First-principles data

Ta₃Fe₅Be₂ [#127] | r2SCAN meta-GGA | shear modulus 93 GPa | Young's modulus 235 GPa
CaZr(PO₄)₂ [#119] | r2SCAN meta-GGA | volume 11.2 Å³ per atom
NaBa₃Cu₃P₃ [#160] | r2SCAN+rVV10 | net moment 0.00 μB per atom
Ag₂GeSe₂S [#36] | r2SCAN+rVV10 | shear modulus 13 GPa | Young's modulus 35 GPa
Ac₂Zr₂O₇ [#74] | HSE06 hybrid DFT | net moment 0.00 μB per atom
BaHfGe3O9 [P321] | HSE06 hybrid DFT | calculated band gap 3.71 eV
HfMo₃O₈ [#156] | HSE06 hybrid DFT | calculated least direct gap 2.09 eV | calculated band gap with spin-orbit coupling 1.95 eV | density 7.23 g/cm³
AuHf₁₅Ti₇NbO₄₈ [#35] | r2SCAN meta-GGA | volume 11.9 Å³ per atom
OsSeS [#29], (010) slab | r2SCAN meta-GGA | surface energy 1.28 J/m²
Pr2ScGaO6 [P21/c] | the Hubbard-I limit (on PBEsol, with multiplets scaled to measurement) | f ion's valence in the Hubbard-I limit 3 | energy to bring an electron from the filled bands into the f shell, in the Hubbard-I limit 5.5 eV
CsCu₅AuP₂ [#123] | r2SCAN, for its lowest face | surface energy 0.32 J/m²
Sr₃Si₂As₄ [#15] | r2SCAN+rVV10 | volume 26.7 Å³ per atom [experiment: volume 26.78 Å³/atom (diffraction)]
BeGeN₂ [#55] | HSE06 with spin-orbit coupling where it matters, at 300 K | density-of-states mass of the electrons in HSE06 0.31 mₑ
CdMnSn₂O₇ [#63] | r2SCAN meta-GGA | energy of formation -1.78 eV per atom
TlSrO₂ [#166] | r2SCAN meta-GGA | net moment 0.00 μB per atom
LiMg₂Al₂NbSi₂O₁₂ [#4] | HSE06 hybrid DFT | calculated band gap 5.29 eV